Calculated properties

## ordered In$_{0.5}$Ga$_{0.5}$P$_{0.5}$As$_{0.5}$ (space group Pmm2)
PW91 results
mean atomic volume: 25 Å³ per atom

## ordered Ge$_{2.5}$Sn$_{0.5}$N$_{4}$ (space group Pm), (100) biaxial strain, ε = -1%
DFT (r2SCAN) results
mean atomic volume: 13 Å³ per atom

## rhodium ditelluride (RhTe$_{2}$) (space group Pnnm), +1% [010] uniaxial strain
PET-OMat-S (machine-learned potential) results
mean atomic volume: 25 Å³ per atom
experiment: unstrained RhTe2 (Pa-3): volume 22.27 Å³/atom (diffraction)

## ordered Si$_{3.5}$Ge$_{0.5}$C$_{3}$ (space group R3m), pressurized to 4 GPa
GFN1-xTB (tight binding) results
mean atomic volume: 13 Å³ per atom

## Mg3Ag2Se4 (space group P-43m)
LAK results
mean atomic volume: 26 Å³ per atom

## ordered Ga$_{0.8}$Al$_{0.2}$N (space group R-3m)
PET-MAD-S 1.6 (machine-learned potential) results
mean atomic volume: 9 Å³ per atom

## spinel zinc indate (space group Fd-3m), +2.4% [001] uniaxial strain
DFT-PBE results
mean atomic volume: 13 Å³ per atom

## CsGaF$_{4}$ (space group I-4m2)
DFT (r2SCAN) results
mean atomic volume: 20 Å³ per atom